1. GaAl6Sb3As4 (space group R3m): SevenNet-l3i5 (machine-learned potential) V/N 27 Å^3/atom
2. ScPt (space group Cmcm): SevenNet-l3i5 (machine-learned potential) V/N 19 Å^3/atom; vs lab value: ScPt (Pm-3m): volume = 17.48 Å³/atom (diffraction)
3. MgZn2SSe2 (space group Cmc21): r2SCAN V/N 23 Å^3/atom
4. MoTi (space group Amm2): HSE06 V/N 16 Å^3/atom
5. TaSi4GeC4 (space group Cm): PBEsol V/N 13 Å^3/atom
6. YRuZn2 (space group I4/mmm): PET-OMAD-S (machine-learned potential) V/N 16 Å^3/atom
7. ZnTl2SnP4 (space group I-42m): HISS V/N 24 Å^3/atom
8. Al5AgY3 (space group P-62m): LDA V/N 20 Å^3/atom
9. Cd4SnSe3Te2 (space group R3m): r2SCAN V/N 26 Å^3/atom
10. Cd3BeSeTe3 (space group Pmm2): LDA V/N 28 Å^3/atom
11. BeMgGe2As4 (space group I-4): r2SCAN V/N 22 Å^3/atom
12. Ti5Sc (space group P-62m): PET-MAD-S 1.6 (machine-learned potential) V/N 19 Å^3/atom
13. NbPbO3 (space group Pm-3m): PBEsol V/N 13 Å^3/atom
14. Ti3N (space group Cmmm): MACE-MPA-0 (machine-learned potential) V/N 14 Å^3/atom
15. RuZr4 (space group I4/m): r2SCAN V/N 21 Å^3/atom
16. Hf2CSb (space group P63/mmc): LAK V/N 18 Å^3/atom
17. ZnMg4Se5 (space group R3m), uniaxial strain ε = +1.5% along [1-100]: PBEsol V/N 25 Å^3/atom
18. AgTi2 (space group I4/mmm): r2SCAN V/N 17 Å^3/atom
19. BeCa2N2 (space group I4/mmm): PBEsol V/N 14 Å^3/atom
20. Ni2FeTe4 (space group C2/m), under an applied pressure of 2.5 GPa: r2SCAN V/N 19 Å^3/atom
21. ZrAgCu (space group P-6m2): AM05+SOC V/N 16 Å^3/atom
22. Zr4Ta4CuAu3 (space group I4mm): SOGGA V/N 18 Å^3/atom
23. Ga2AlInP4 (space group Amm2): r2SCAN V/N 22 Å^3/atom
24. NiPtCo4 (space group P6/mmm): r2SCAN V/N 12 Å^3/atom
25. ZnCs2F4 (space group I4/mmm): HSE06 V/N 19 Å^3/atom
26. Al3BN2P2 (space group P-4m2), at 4 GPa: r2SCAN V/N 13 Å^3/atom
27. RhBiBr6 (space group C2): HSE06+D3(BJ) V/N 30 Å^3/atom
28. TaZr2CN2 (space group I4mm): r2SCAN V/N 12 Å^3/atom
29. Hg3Cd2S3Se2 (space group Imm2): HSE06 V/N 27 Å^3/atom
30. magnesium antimonate (space group C2/m): r2SCAN+D3(BJ) V/N 12 Å^3/atom; vs lab value: MgSb2O6 (P42/mnm): volume = 10.97 Å³/atom (diffraction)
31. BiRh2Fe2Ba2As3 (space group C2): MS-B86bl V/N 22 Å^3/atom
32. Ba2CaWO6 (space group C2/m), -1% uniaxial strain along [001]: r2SCAN V/N 15 Å^3/atom; vs lab value: unstrained Ba2CaWO6 (I4/m): volume = 14.76 Å³/atom (diffraction)